DFT results

compound  space group  system  functional  remark  result  experiment
CsCl-type CsBr  Pm-3m  at 4 GPa  SCAN  -  reciprocal of the direction-averaged inverse hole effective mass 0.926 mₑ  -
ordered In<sub>0.5</sub>Al<sub>0.5</sub>As<sub>0.75</sub>Sb<sub>0.25</sub>  Pm  -  PBEsol+D3(BJ)  -  ΔH<sub>f</sub> -0.16 eV atom⁻¹  -
Zr<sub>10</sub>SiAsSb<sub>6</sub>  P-31m  +2% uniaxial strain along [0001]  LDA  -  unit-cell edge length a 8.476 angstrom; unit-cell parameter c 5.890 angstrom; calculated density 7.911 g cm⁻³; mean nearest-neighbor separation 2.805 angstrom; shortest Zr–neighbor distance in the first coordination shell 2.653 angstrom; first-shell Zr bond distance (max.) 3.171 angstrom  -
Ca<sub>2</sub>Mg<sub>2</sub>Fe<sub>9</sub>O<sub>17</sub>  P1  -  PBE+U  -  highest spin magnetic moment among all atomic sites 4.280 μB  -
La4Ni3O8  I4/mmm  -  PBE  -  unit-cell edge length a 3.966 angstrom; unit-cell parameter c 26.34 angstrom; calculated density 6.891 g cm⁻³; mean nearest-neighbor separation 2.158 angstrom; shortest La–neighbor distance in the first coordination shell 2.363 angstrom; first-shell La bond distance (max.) 2.639 angstrom  a = 3.971, c = 26.106 Å (diffraction)
2H-WSe<sub>2</sub>  -  +4.5% shear strain between [1-100] and [0001]  r2SCAN  -  reciprocal of the direction-averaged inverse hole effective mass 0.772 mₑ  WSe2 (monolayer, P63/mmc): hole mass = 0.45 m_e (monolayer, temperature dependence of Shubnikov-de Haas oscillation amplitude)
SnZnTe<sub>2</sub>  R-3m  at 4 GPa  PBEsol  -  unit-cell edge length a 4.096 angstrom; unit-cell parameter c 20.37 angstrom; calculated density 7.391 g cm⁻³; mean nearest-neighbor separation 2.860 angstrom; shortest Te–neighbor distance in the first coordination shell 2.805 angstrom; first-shell Te bond distance (max.) 3.026 angstrom  -
VW  I4<sub>1</sub>/amd  -  PET-MAD-S 1.6 (machine-learned potential)  -  cell volume per atom 14.8 A^3/atom  -
ordered Mg<sub>0.2</sub>Zn<sub>0.8</sub>O  I-4  -  HSE06@PBE  -  calculated bandgap 2.96 eV  Mg0.2Zn0.8O (alloy, wurtzite, P63mc): optical gap = 3.75 eV (film, 300 K, nominal composition, Mg fraction 0.1725 by EDX, Tauc plot of absorption)
TaSiC<sub>2</sub>  R3m  on the lattice of TiSiC2  PET-OMat-S (machine-learned potential)  -  bulk modulus K 226 GPa  -
Ga<sub>3</sub>Sc<sub>2</sub>InN<sub>6</sub>  P3m1  -  PET-OMat-S+D3(BJ) (machine-learned potential)  without LO-TO splitting  highest optical phonon frequency at Γ 668 cm-1  -
HfNb<sub>5</sub>CN<sub>5</sub>  P3m1  at 8 GPa  r2SCAN  -  cell volume per atom 10.7 A^3/atom  -
Pd6GeSi2  P-62m  +2% biaxial strain in the (0001) plane  r2SCAN  -  cell volume per atom 14.5 A^3/atom  -
BeBr2  Ibam  +3% uniaxial strain along [001]  PBE+D3(BJ)  -  calculated bandgap 5.26 eV  -
ScTaCl<sub>8</sub>  P2  -  PBE+D3(BJ)  -  cell volume per atom 26.4 A^3/atom  -
TaSi<sub>2</sub>  P6<sub>2</sub>22  on the lattice of TaGe2  PBEsol  without LO-TO splitting  highest optical phonon frequency at Γ 353 cm-1  -